First-principles data

compound	space group	theory	volume per atom [Å³/atom]	expt.
Na3SbO4	I-43m	PBE+D3(BJ)	14	Na3SbO4 (P2/c): volume = 12.21 Å³/atom (diffraction)
TaNb5Sb6	Cm	PET-MAD-S 1.6 (machine-learned potential)	21	-